At the vdW-DF3-opt1 level, Ca₂CuGa in Fm-3m, No. 225 (remark: without LO-TO splitting) shows a highest optical phonon frequency at Γ of 205 1/cm.
At the DFT (r2SCAN) level, BiO₅V in C2/c, No. 15 (+0.75% (001) biaxial strain) (remark: without LO-TO splitting) shows a highest optical phonon frequency at Γ of 898 1/cm.
At the vdW-DF2 level, CSi₃ in P-3m1, No. 164 (+3% uniaxial strain parallel to [11-20]) (remark: without LO-TO splitting) shows a highest optical phonon frequency at Γ of 699 1/cm.
At the DFT (LDA) level, CoPSe in P2₁3, No. 198 (at the lattice parameters of RhPSe) (remark: without LO-TO splitting) shows a highest optical phonon frequency at Γ of 340 1/cm.
According to MACE-MPA-0 (machine-learned potential), Cu₂GeP₄Sn in I-4, No. 82 (remark: without LO-TO splitting) has a highest optical phonon frequency at Γ of 282 1/cm.
According to hybrid DFT (HSE06), F₂Se₂Sr₂Zn in P-4m2, No. 115 (remark: without LO-TO splitting) has a highest optical phonon frequency at Γ of 308 1/cm.
According to PET-OMAD-S (machine-learned potential), CdHgMgSe₃ in Cm, No. 8 (remark: without LO-TO splitting) has a highest optical phonon frequency at Γ of 273 1/cm.
According to rVV10, AsLaMn in P4/nmm, No. 129 (remark: without LO-TO splitting) has a highest optical phonon frequency at Γ of 236 1/cm.
According to DFT (PBEsol), As₄HgIn₄Se in R3m, No. 160 (remark: without LO-TO splitting) has a highest optical phonon frequency at Γ of 219 1/cm.
According to DFT (PBEsol), GeSiO4 in Cmmm (+1.5% shear strain between [001] and [100]) (remark: without LO-TO splitting) has a highest optical phonon frequency at Γ of 872 1/cm.
According to rev-vdW-DF2, 2H-S₂W (remark: without LO-TO splitting) has a highest optical phonon frequency at Γ of 431 1/cm. Experiment gives it a highest zone-centre phonon of 438 cm⁻¹ (at 300 K, by infrared reflectance, on a pressed pellet).
According to DFT (PBEsol), NbTiZn₂ in P4/mmm, No. 123 (remark: without LO-TO splitting) has a highest optical phonon frequency at Γ of 291 1/cm.